Q: What does PET-OMat-S (machine-learned potential) give for AlGaP2 (#156) ([0001] axis strained by +2%, remaining dimensions unchanged)?
A: The energy relative to the unstrained cell is 4.305 meV/atom and the uniaxial stress, positive in tension is 3.266 GPa.

Q: What does vdW-DF2 give for AlInNSb (#160)?
A: The calculated band gap is 0.00 eV.

Q: What does PBEsol give for HgNa2O2 (#139) ((001) plane strained biaxially by -3%) (remark: doubtful)?
A: The hole mass (harmonic mean over directions) is 1.820 m_e.

Task: estimate the PBEsol result for Al3BN2P2 (#115) (remark: doubtful: the gap is so narrow that the bands may be inverted).
Answer: electron effective mass 0.37 electron masses

Q: What does PBEsol give for Mg3NF3 (#221) (ε_biax = +2.4% in the (111) plane, all other strains zero)?
A: The energy relative to the unstrained cell is 9.548 meV/atom and the mean in-plane stress, positive in tension is 6.258 GPa.

Task: estimate the r²SCAN result for CdAu (#194) (remark: without LO-TO splitting).
Answer: highest zone-center phonon 167 cm⁻¹

Q: What does PET-OMAD-S (machine-learned potential) give for CaIrSi3 (I4mm)?
A: The bulk modulus is 109 GPa.

As measured, unstrained BP (F-43m) has a band gap of 2.0 eV (300 K).
Task: estimate the GFN1-xTB (tight binding) result for zinc-blende BP (F-43m) (-0.75% biaxial strain in the (110) plane).
Answer: calculated band gap 2.01 eV

Experimentally, LiCoO2 (R-3m) has a volume of 8.04 Å³/atom (298 K, diffraction).
Q: What does PBE give for layered lithium cobalt oxide (#166)?
A: The volume is 8.3 Å³ per atom.

Task: estimate the r²SCAN result for NiRu (#166).
Answer: density of states within about 0.2 eV of the Fermi level 1.179 states/eV per atom, mean Fermi velocity 4.071 10⁵ m/s, Drude plasma energy (mean over directions) 7.659 eV, Drude plasma energy (in the basal plane) 8.013 eV, Drude plasma energy (along c) 6.895 eV and resistivity times mean free path, ρλ (mean over directions) 4.764 10⁻¹⁶ Ω m²

Task: estimate the r²SCAN result for AlCuRu2 (#119).
Answer: elastic Debye temperature 384.8 K

Task: estimate the PBEsol result for InAlN2 (P3m1).
Answer: volume 12.9 Å³ per atom

Task: estimate the HSE06 result for AlBNAs (#160).
Answer: calculated band gap 0.98 eV

Measurements on Os (P63/mmc) find a resistivity of 9.5 μΩ cm (hexagonal close packed, 293 K) and an electron–phonon coupling constant of 0.39 (by McMillan's formula, from Tc and Debye temperature, mu* = 0.13).
Task: estimate the r²SCAN result for osmium (#194).
Answer: resistivity from phonons at 300 K (in the basal plane) 8.575 μΩ cm, resistivity from phonons at 300 K (along c) 5.679 μΩ cm, electron-phonon coupling constant λ 0.437 and electrons' mean free path at 300 K 8.286 nm

Q: What does PET-OMAD-S (machine-learned potential) give for Ga2Pd2La (#139) (remark: doubtful: it relaxed to a cell whose proportions differ from the given one's by over 8%)?
A: The elastic constant C44 is 41.16 GPa and the Poisson's ratio (Hill average) is 0.420.

Experimentally, unstrained CdTe (zincblende, F-43m) has an electron mass of 0.1 m_e.
Task: estimate the GLLB-SC result for zinc-blende CdTe (F-43m) (+1% biaxial strain in the (001) plane, other dimensions held).
Answer: electron effective mass 0.08 electron masses

Q: What does PBEsol give for MoTiN (#109) (remark: without LO-TO splitting)?
A: The highest zone-center phonon is 637 cm⁻¹.

Experimentally, unstrained NbC (Fm-3m) has a volume of 11.16 Å³/atom (diffraction).
Q: What does SevenNet-0 (machine-learned potential) give for rock salt niobium carbide (#225) ([001] axis strained uniaxially by +0.75%)?
A: The volume is 11.5 Å³ per atom.

Q: What does PBEsol give for MoRuN (#119)?
A: The density is 10.12 g/cm³, the mean distance to the nearest neighbour is 2.042 Å, the lattice constant a is 4.116 Å, the lattice constant c is 8.174 Å and the mean distance from the Ru site to its 3 nearest neighbours is 2.091 Å.

Task: estimate the PBEsol result for Cu5Ca (#191) (lattice fixed to that of YCu5).
Answer: density of states within about 0.2 eV of the Fermi level 0.428 states/eV per atom, Drude plasma energy (mean over directions) 6.668 eV, Drude plasma energy (in the basal plane) 5.756 eV, Drude plasma energy (along c) 8.192 eV, resistivity times mean free path, ρλ (mean over directions) 8.944 10⁻¹⁶ Ω m² and resistivity times mean free path, ρλ (in the basal plane) 11.18 10⁻¹⁶ Ω m²

Task: estimate the r²SCAN result for TiAgIrRu (#156).
Answer: density of states within about 0.2 eV of the Fermi level 1.327 states/eV per atom, mean Fermi velocity 2.508 10⁵ m/s, Drude plasma energy (mean over directions) 4.324 eV, Drude plasma energy (in the basal plane) 4.754 eV, Drude plasma energy (along c) 3.298 eV and resistivity times mean free path, ρλ (mean over directions) 7.983 10⁻¹⁶ Ω m²

As measured, unstrained CdAg (Pm-3m) has a volume of 18.46 Å³/atom (diffraction).
Task: estimate the PET-OMAD-S (machine-learned potential) result for CdAg (#221) ([111] axis strained uniaxially by +2.4%).
Answer: volume 18.3 Å³ per atom

Q: What does LDA give for HgLiP (#216)?
A: The volume is 18.1 Å³ per atom.

Task: estimate the PET-OMAD-S (machine-learned potential) result for ZrVN2 (R-3m).
Answer: bulk modulus 271 GPa